Simulation summary

Within DFT-r2SCAN, MgAgO2 (Cmmm) is found to have a cell volume per atom of 11.8 Å^3/atom. CdBe3Te4 (I-42m, tetragonal) was studied in vdW-DF2, where its cell volume per atom equals 27.4 Å^3/atom. Within DFT-PBEsol, BaNiO3 (P63mc, hexagonal) is found to have a cell volume per atom of 13.0 Å^3/atom. Experiment gives BaNiO3 (P63mc) a volume of 13.20 Å³/atom (diffraction). Within PET-OMat-S (machine-learned potential), MnFeNi5Ga (Amm2, orthorhombic) is found to have a cell volume per atom of 11.5 Å^3/atom. Within DFT-PBEsol, hexagonal LaBr3 is found to have a cell volume per atom of 30.2 Å^3/atom. Measurements on it find a volume of 30.98 Å³/atom (diffraction). MgCu3Ga2 (P63/mmc, hexagonal) was studied in DFT-r2SCAN, where its cell volume per atom equals 14.1 Å^3/atom. Ba2Ga3Al4Ge (P-4m2, tetragonal) was studied in MACE-MPA-0 (machine-learned potential), where its cell volume per atom equals 23.2 Å^3/atom. Rb2TeBr6 (I4/m, tetragonal) was studied in MACE-MPA-0+D3(BJ) (machine-learned potential), where its cell volume per atom equals 35.2 Å^3/atom. YbAuIn2 (Cmcm, orthorhombic) was studied in DFT-PBEsol, where its cell volume per atom equals 22.6 Å^3/atom. When it is measured, the volume is 23.16 Å³/atom (diffraction). Zr3SnO8 (Immm) was studied in MACE-MPA-0 (machine-learned potential), where its cell volume per atom equals 13.2 Å^3/atom. Co3Pt3Ni (R3m, rhombohedral) was studied in DFT-r2SCAN, where its cell volume per atom equals 13.1 Å^3/atom. Within DFT-r2SCAN, Co3GaAl3 (R-3m, rhombohedral) is found to have a cell volume per atom of 12.8 Å^3/atom. Within DFT-PBEsol, CoNi2Si3 (P4/mmm, tetragonal) is found to have a cell volume per atom of 10.8 Å^3/atom. Sc3Co2Zn (P4/mmm, tetragonal) was studied in DFT-PBEsol, where its cell volume per atom equals 15.7 Å^3/atom. Within SevenNet-l3i5 (machine-learned potential), BaSr5O6 (C2/m, monoclinic) is found to have a cell volume per atom of 18.4 Å^3/atom. Within DFT-PBEsol, ordered K2PdTe1.5Se0.5 (Cm, monoclinic) is found to have a cell volume per atom of 31.4 Å^3/atom. Within r2SCAN+D3(BJ), Sb2STe2 (Pm, monoclinic) is found to have a cell volume per atom of 30.5 Å^3/atom. IrSbTe (P213, cubic) was studied in DFT-r2SCAN, where its cell volume per atom equals 22.3 Å^3/atom. Na2WO4 (R-3, rhombohedral) was studied in DFT-r2SCAN, where its cell volume per atom equals 18.2 Å^3/atom. Measurements on Na2WO4 (Fd-3m) find a volume of 13.59 Å³/atom (298 K, diffraction). Within HSE12+SOC, ordered Ta0.375Nb0.625 (Im-3m, cubic) is found to have a cell volume per atom of 18.0 Å^3/atom. Ba2CaRuSe6 (C2/m, monoclinic) was studied in PET-OMat-S (machine-learned potential), where its cell volume per atom equals 28.2 Å^3/atom. In2Sn5 (Immm) was studied in DFT-PBEsol, where its cell volume per atom equals 26.7 Å^3/atom. Within DFT-r2SCAN, ordered Hf0.25Zr0.25Ti0.5PdCuAl (I-42m, tetragonal) is found to have a cell volume per atom of 15.0 Å^3/atom. Ni6CuAgAl4 (I4/mmm) was studied in DFT-PBEsol, where its cell volume per atom equals 11.9 Å^3/atom.